DFT results

HSE06 run on ordered Mg0.2Cd0.4Zn0.4S [Imm2], +1% (001) biaxial strain, out-of-plane dimension fixed (remark: without LO-TO splitting) finished: highest phonon wavenumber at q = 0 (without LO–TO splitting) = 377 cm^-1
HSE06 run on ordered In0.75Al0.25P0.5As0.5 [Amm2] (remark: without LO-TO splitting) finished: highest phonon wavenumber at q = 0 (without LO–TO splitting) = 366 cm^-1
PBEsol run on fluorite-type Sn2Pt (remark: without LO-TO splitting) finished: highest phonon wavenumber at q = 0 (without LO–TO splitting) = 145 cm^-1
PBEsol run on PbMgLi2Se3S [P1] (remark: without LO-TO splitting) finished: highest phonon wavenumber at q = 0 (without LO–TO splitting) = 383 cm^-1
PET-OMat-S (machine-learned potential) run on ordered SrS0.25Se0.75 [Cmmm] (remark: without LO-TO splitting) finished: highest phonon wavenumber at q = 0 (without LO–TO splitting) = 187 cm^-1
r2SCAN run on Hg4CdMgTe6 [P3m1] (remark: without LO-TO splitting) finished: highest phonon wavenumber at q = 0 (without LO–TO splitting) = 254 cm^-1
r2SCAN run on InAl3AsSb3 [Cm], +2% biaxial strain in the (001) plane (remark: without LO-TO splitting) finished: highest phonon wavenumber at q = 0 (without LO–TO splitting) = 329 cm^-1
r2SCAN run on Cd2Zn2SeTe3 [P3m1] (remark: without LO-TO splitting) finished: highest phonon wavenumber at q = 0 (without LO–TO splitting) = 215 cm^-1
PET-OMAD-S (machine-learned potential) run on MnTi7Ge4 [C2/m], under biaxial strain of +0.8% in the (001) plane (remark: without LO-TO splitting) finished: highest phonon wavenumber at q = 0 (without LO–TO splitting) = 363 cm^-1
r2SCAN run on ordered HgS0.5Se0.25Te0.25 [P-4m2] (remark: without LO-TO splitting) finished: highest phonon wavenumber at q = 0 (without LO–TO splitting) = 235 cm^-1
GAM run on HfAg3KSe4 [P-43m] (remark: without LO-TO splitting) finished: highest phonon wavenumber at q = 0 (without LO–TO splitting) = 222 cm^-1
r2SCAN run on ordered OsSi0.75Ge0.25 [R3], fixed V4Si3Ge cell (remark: without LO-TO splitting) finished: highest phonon wavenumber at q = 0 (without LO–TO splitting) = 483 cm^-1
PBEsol run on Ga3P2As [C2/m] (remark: without LO-TO splitting) finished: highest phonon wavenumber at q = 0 (without LO–TO splitting) = 447 cm^-1
PBEsol run on Ga2In2N3Sb [Amm2] (remark: without LO-TO splitting) finished: highest phonon wavenumber at q = 0 (without LO–TO splitting) = 519 cm^-1
PBEsol run on La2InFeO6 [R-3] (remark: not the ground state; without LO-TO splitting) finished: highest phonon wavenumber at q = 0 (without LO–TO splitting) = 632 cm^-1
r2SCAN run on Ni2PdRu [P4/mmm], fixed MnPdNi2 cell (remark: doubtful: the cells may be in different spin or electronic states, so their differences needn't come from the stated change; without LO-TO splitting) finished: highest phonon wavenumber at q = 0 (without LO–TO splitting) = 256 cm^-1
PBEsol run on Ce2O2S [P-3m1] (remark: without LO-TO splitting) finished: highest phonon wavenumber at q = 0 (without LO–TO splitting) = 364 cm^-1
r2SCAN run on ZnS [P3m1], under biaxial strain of -1% in the (10-10) plane (remark: without LO-TO splitting) finished: highest phonon wavenumber at q = 0 (without LO–TO splitting) = 347 cm^-1 [expt.: unstrained ZnS (F-43m): highest zone-centre phonon = 277 cm⁻¹ (Raman scattering at room temperature)]
PBEsol run on Mo2Rh3Ni [P-6m2] (remark: without LO-TO splitting) finished: highest phonon wavenumber at q = 0 (without LO–TO splitting) = 261 cm^-1
HSE06 run on Lu3NbO7 [Cmcm] (remark: without LO-TO splitting) finished: highest phonon wavenumber at q = 0 (without LO–TO splitting) = 945 cm^-1
PBEsol+D3 run on In4Sb3Bi [P-43m] (remark: without LO-TO splitting) finished: highest phonon wavenumber at q = 0 (without LO–TO splitting) = 179 cm^-1
HSE06 run on ZnLaSbN [R3m] (remark: without LO-TO splitting) finished: highest phonon wavenumber at q = 0 (without LO–TO splitting) = 572 cm^-1
PET-OMat-S (machine-learned potential) run on MgMoNi2C [P4/mmm], on the lattice of MgFeNi2C (remark: without LO-TO splitting) finished: highest phonon wavenumber at q = 0 (without LO–TO splitting) = 978 cm^-1
CHGNet 0.3.0+D3(BJ) (machine-learned potential) run on γ-PbCsI3 (remark: without LO-TO splitting) finished: highest phonon wavenumber at q = 0 (without LO–TO splitting) = 91 cm^-1